Ta-Ti-Ir compound TaTiIr10 [No. 47]
functional: LDA
electronic DOS in a window of about ±0.4 eV centered on the Fermi energy: 0.767 states/eV per atom

BaB6 (barium boride) [No. 221]
functional: PBEsol
isotropic shear modulus μ (Hill approximation): 134.0 GPa
E_Hill: 310.2 GPa
c11: 398.1 GPa
c12: 27.50 GPa
c44: 107.6 GPa
Poisson's ratio ν_H in the Hill approximation: 0.158
experimental value: Young's modulus 385.4 GPa (293 K)

Sr6IrO (strontium iridium oxide) [No. 162], +1.6% uniaxial strain along [0001], other dimensions held
functional: vdW-DF3-opt2
electronic DOS in a window of about ±0.2 eV centered on the Fermi energy: 0.674 states/eV per atom

InMnVF6 (indium manganese vanadium fluoride) [No. 163]
functional: WC
remark: doubtful: it includes the strain energy of another functional's geometry
total-energy difference E − E(ordered P312): -0.350 meV per atom

Co2Cu5Ni5 [C2/m]
functional: PBEsol
electron spin polarization in an energy window around E_F: -53.15 %
max. atomic spin moment m_s: 1.728 μB

V-Cd compound VCd3 [No. 221], -1% uniaxial strain along [110]
functional: AM05
remark: not the ground state
atomic volume: 18 Å³ per atom

21R-SiC, +2.25% shear strain between [1-100] and [11-20]
functional: r2SCAN
average electron effective mass: 0.48 m₀
experimental value: unstrained SiC (α, wurtzite, P63mc): electron mass 0.6 m_e

Ti8CdCu3 [C2/m], +1.2% uniaxial strain along [001]
functional: vdW-DF-cx
electronic DOS in a window of about ±0.4 eV centered on the Fermi energy: 0.908 states/eV per atom

C2H7N3O2 [P-1]
functional: TASK
remark: doubtful
directionally averaged hole effective mass (harmonic mean): 3.961 m₀

Hf3SiO8 [No. 121]
functional: HSE06
theoretical band gap E_g: 6.3 eV

InAl4AsPSb3 [No. 1], P1 order with 60% unlike pairs
functional: RS-DDH
theoretical band gap E_g: 1.2 eV

CS2 [No. 167], at 1 GPa
functional: optB86b-vdW
theoretical band gap E_g: 2.8 eV

PbB2ZrO6 [No. 148]
functional: MACE-MPA-0 (machine-learned potential)
heat of formation: -2.7 eV per atom

Ta-Pd compound TaPd12 [No. 204]
functional: r²SCAN-L
atomic volume: 16 Å³ per atom

CSe2 [No. 205]
functional: r²SCAN+rVV10
heat of formation: 0.7 eV per atom

Ba4Zr3Se10 (barium zirconium selenide) [No. 139]
functional: PBE0+SOC
theoretical direct gap E_g,dir: 1.556 eV

Mg3CdZn2S6 (magnesium cadmium zinc sulfide) [No. 8]
functional: PBEsol
theoretical direct gap E_g,dir: 2.347 eV

Fe-Co compound Fe6Co [No. 166], at 1.5 GPa
functional: PET-OMat-S (machine-learned potential)
atomic volume: 11 Å³ per atom

CsTlIn2ICl3 [No. 6], on the lattice of RbTlIn2ICl3
functional: HSE06
theoretical direct gap E_g,dir: 2.764 eV

CdTi2C (cadmium titanium carbide) [No. 166], on the lattice of MgTi2C
functional: r2SCAN
⟨d_NN⟩: 2.360 Å
average distance from the Cd site to its 12 nearest neighbors: 3.111 Å

CrMoN2 (chromium molybdenum nitride) [No. 123], at 3 GPa
functional: PBEsol+SOC
electronic DOS in a window of about ±0.2 eV centered on the Fermi energy: 0.734 states/eV per atom
max. atomic spin moment m_s: 2.235 μB
maximum absolute m_orb over all atomic sites: 0.035 μB

InAl6P2As5 [No. 44], on the lattice of GaAl6P2As5
functional: HSE06
theoretical direct gap E_g,dir: 1.957 eV

Ti-Ni-Cu-Al compound TiNiCu4Al2 [No. 47], +2% biaxial strain in the (010) plane, other dimensions held
functional: HSEsol
electronic DOS in a window of about ±0.2 eV centered on the Fermi energy: 0.426 states/eV per atom

MgTiAg4 [Cmmm]
functional: HSE06
atomic volume: 17 Å³ per atom

SrAl2SnO6 [P-3m1]
functional: MACE-MPA-0+D3(BJ) (machine-learned potential)
K_0: 153 GPa

TiSn2Pt2Se10 (titanium tin platinum selenide) [No. 156], -1.2% uniaxial strain along [1-100]
functional: vdW-DF2
theoretical band gap E_g: 0.0 eV

B1 NpSe
functional: OFR2
electronic DOS in a window of about ±0.2 eV centered on the Fermi energy: 2.108 states/eV per atom
mean Fermi speed: 1.476 10⁵ m/s
electron spin polarization in an energy window around E_F: 70.07 %
max. atomic spin moment m_s: 3.903 μB
experimental value: ordered moment 1.3 μB (for Np)

In2Ga2AlSb5 (indium gallium aluminum antimonide) [No. 20]
functional: PBEsol
remark: doubtful: the gap is so narrow that the bands may be crossed or inverted
theoretical band gap E_g: 0.1 eV

V5CoSi2 (vanadium cobalt silicide) [No. 115], +3.6% uniaxial strain along [110]
functional: MACE-MPA-0 (machine-learned potential)
strain energy E_s: 11.78 meV per atom
uniaxial stress σ (positive in tension): 8.367 GPa

Lu-Ni-Ir-Al compound Lu2NiIrAl4 [No. 38], -1.5% biaxial strain in the (010) plane
functional: PBEsol
atomic volume: 17 Å³ per atom

InGaPSb [P2221], +2% biaxial strain in the (001) plane
functional: HSE06
theoretical direct gap E_g,dir: 0.275 eV

C8H5ClP4 [P-1]
functional: PET-OMat-S+D3(BJ) (machine-learned potential)
K_0: 14 GPa